First-principles data

With WC, we obtain for the (100) surface of Pt2GeSi (space group Pmn21) (3.7 Å film) a calculated band gap of 0.0 eV.
Calculations on the (11-20) surface of MnSiSb2 (space group P3m1) (6.0 Å film) with LDA yield a net magnetization of 0.9 μB/atom.
With HSE06, we obtain for Zn<sub>3</sub>Na<sub>2</sub>Te<sub>4</sub> (space group P-43m) a calculated band gap of 1.9 eV.
Calculations on In substituting for Ge in half-Heusler TiPtGe (space group F-43m) (1 in 8) with LDA (remark: doubtful) yield a net spin magnetisation per cell of 0.001 μB and a largest local magnetic moment (spin contribution) of 0.000 μB.
Calculations on a nanosheet of SnCuS<sub>2</sub> (space group P4mm) (layer count 5) with rev-vdW-DF2 (remark: doubtful) yield a cleavage energy E<sub>cl</sub> of 0.6 J/m².
Calculations on a nanosheet of ZrHfS<sub>2</sub>Te<sub>2</sub> (space group Pm) (1 ML) with LDA (remark: doubtful) yield an electron work function of 5.0 eV.
Calculations on the (010) facet of Bi<sub>3</sub>SbSeTe<sub>5</sub> (space group Cm) (film thickness 4.3 Å) with PBEsol+D3 yield an ionization potential (IP) of 4.6 eV.
With r2SCAN, we obtain for the (001) facet of InCl (space group Cmcm) (film thickness 6.8 Å) a surface energy per unit area of 0.2 J/m².
Calculations on SnGe4Se2Te3 (space group Cm) with HSEsol yield a calculated largest energy gap near the Fermi level of 0.556 eV and a calculated energy of the lowest unoccupied state relative to the highest occupied state of 0.556 eV.
Calculations on the (010) facet of lautite (CuAsS) (film thickness 5.6 Å) with LDA yield an ionization potential (IP) of 5.1 eV.
With PBE, we obtain for the (010) surface of Zr2PtNi (space group P21/m) (4.2 Å film) an electron work function of 4.0 eV.
With LAK, we obtain for the (110) facet of Sc<sub>4</sub>YN<sub>5</sub> (space group I4/m) (film thickness 10.2 Å) an E<sub>vac</sub> − E<sub>CBM</sub> of 3.1 eV.
With r2SCAN, we obtain for CdAg<sub>2</sub> (space group P6<sub>3</sub>/mmc) an electronic DOS in a window of about ±0.4 eV centered on the Fermi energy of 0.314 states/eV per atom.
With PBE+D3, we obtain for a nanosheet of ordered In<sub>0.5</sub>Ga<sub>0.5</sub>S (space group P6<sub>3</sub>mc) (layer count 3) (remark: doubtful) an ionization potential (IP) of 6.3 eV.
Calculations on Cu<sub>4</sub>Ni (space group C2/m) with EAM (force field) yield a V/N of 12 Å³/atom.
With PBEsol, we obtain for CuLaOSe (space group P4/nmm) a length of lattice vector a of 4.017 angstrom and a c of 8.641 angstrom. When it is measured, a = 4.067, c = 8.801 Å.
With HSE06, we obtain for a nanosheet of CrVCl<sub>6</sub> a net magnetization of 0.6 μB/atom.
Calculations on WNbS<sub>2</sub>Se<sub>2</sub> (space group Pm) with r2SCAN+D3(BJ) yield an electronic DOS in a window of about ±0.4 eV centered on the Fermi energy of 0.433 states/eV per atom.
Calculations on Bi<sub>2</sub>Sb<sub>2</sub>STe<sub>5</sub> (space group Cm) with PET-MAD-S 1.6 (machine-learned potential) (remark: without LO-TO splitting) yield a maximum zone-center phonon frequency (no LO-TO splitting) of 233 cm-1.
With PBE+D3(BJ), we obtain for a nanosheet of CrI<sub>2</sub> (space group Cmc2<sub>1</sub>) (layer count 4) a calculated band gap of 0.0 eV.
Calculations on SnPb<sub>2</sub>S<sub>2</sub>Se (space group P3m1) with PBE yield a bulk modulus K of 41 GPa.
With r2SCAN, we obtain for the (10-10) facet of wurtzite HgS (space group P6<sub>3</sub>mc) (film thickness 10.8 Å) a ⟨d<sub>NN</sub>⟩ of 2.503 angstrom, a film thickness t from the outermost nuclear positions of 8.986 angstrom and a minimum distance between any two atoms of 2.439 angstrom.
With PBE+D3, we obtain for the (010) facet of HgCd<sub>3</sub>S<sub>2</sub>Se<sub>2</sub> (space group Cm) (film thickness 4.3 Å) a calculated minimum direct band gap of 2.083 eV.
Calculations on the (010) facet of Nb<sub>2</sub>CN (space group Pmmn) (film thickness 4.4 Å) with r2SCAN+rVV10 (remark: doubtful: it includes the strain energy of another functional's geometry) yield a surface energy per unit area of 1.7 J/m².
Calculations on the (010) facet of NiPtGeSi (space group Pmc2<sub>1</sub>) (film thickness 12.0 Å) with PBE yield an electron work function of 4.7 eV.
With PBEsol, we obtain for the (11-20) surface of GaAlN2 (space group R3m) (7.8 Å film) a ⟨d<sub>NN</sub>⟩ of 1.858 angstrom, a film thickness t from the outermost nuclear positions of 6.409 angstrom and a minimum distance between any two atoms of 1.793 angstrom.
With vdW-DF-C09, we obtain for InGaAl2O6 (space group Cm) (remark: doubtful: the cell and its end members may not have kept one structure) an alloy formation enthalpy from the Cm parent compounds GaAlO<sub>3</sub> and InAlO<sub>3</sub> of -12.31 meV per atom.
With PBE, we obtain for the (110) surface of Tl2WCl6 (space group Fm-3m) (10.7 Å film) an electronic DOS in a window of about ±0.2 eV centered on the Fermi energy of 1.283 states/eV per atom.
With LDA, we obtain for the point defect Va<sub>O</sub>[0] (site 1 of 5) in ordered Mg<sub>0.2</sub>Zn<sub>0.8</sub>O (space group Cm) (supercell size: 30 atoms) a calculated largest energy gap near the Fermi level of 2.046 eV and a calculated energy of the lowest unoccupied state relative to the highest occupied state of 2.046 eV. Experiment gives Mg0.2Zn0.8O (alloy, wurtzite, P63mc) an optical gap of 3.75 eV (film, 300 K, nominal composition, Mg fraction 0.1725 by EDX, Tauc plot of absorption).
With r2SCAN, we obtain for a neutral F vacancy in RbAsF6 (space group R-3) (24-atom cell) a net spin magnetisation per cell of 1 μB and a largest local magnetic moment (spin contribution) of 0.123 μB.
With LDA, we obtain for a sheet of skippenite (Bi2Se2Te) (space group R-3m) (1 layer) (remark: doubtful: it includes the strain energy of another functional's geometry) an enthalpy of formation of -0.2 eV per atom.
Calculations on the point defect Va<sub>S</sub>[0] in LuCsS<sub>2</sub> (space group P6<sub>3</sub>/mmc) (supercell size: 32 atoms) with PBEsol yield an average outward relaxation of the first-neighbor shell around the defect of 0.078 angstrom and a maximum atomic displacement in the host lattice of 0.078 angstrom.